W6MoCr in No. 123 | DFT-r2SCAN | volume 15.4 Å³ per atom
TlInSiS4 in No. 62 | r2SCAN+rVV10 | volume 26.4 Å³ per atom; vs experimental value: volume = 26.02 Å³/atom (diffraction)
Bi3Mn2O7 in P21 | r2SCAN+U | volume 14.6 Å³ per atom
ZrNbIr6 in No. 123 | DFT-r2SCAN | volume 15.1 Å³ per atom
NaAgCd2Cl6 in C2/c | r2SCAN+rVV10 | volume 25.8 Å³ per atom
Li12Mn2O9 in No. 1 | r2SCAN+U | volume 9.7 Å³ per atom
Ca2ScPt7Ge3 in No. 119 | DFT-r2SCAN | volume 18.2 Å³ per atom
Pb2CuPuO8 in No. 12 | r2SCAN+U | volume 13.9 Å³ per atom
C15H15O2RuS in No. 2 | r2SCAN+rVV10 | volume 9.8 Å³ per atom
MoPdPt in No. 59 | DFT-r2SCAN | volume 15.0 Å³ per atom
Mg2TiO2(BO3) in Pbam | r2SCAN+U | volume 9.8 Å³ per atom
C2H6Se2 in No. 43 | r2SCAN+rVV10 | volume 12.2 Å³ per atom
MnRh2Zn6 in C2/m | DFT-r2SCAN | volume 13.8 Å³ per atom
Sc6Cu16Al7 in No. 225 | DFT-r2SCAN | volume 14.5 Å³ per atom
TiFeRuGa in I-4m2 | DFT-r2SCAN | volume 13.4 Å³ per atom
CaPtSi2 in No. 63 | DFT-r2SCAN | volume 18.1 Å³ per atom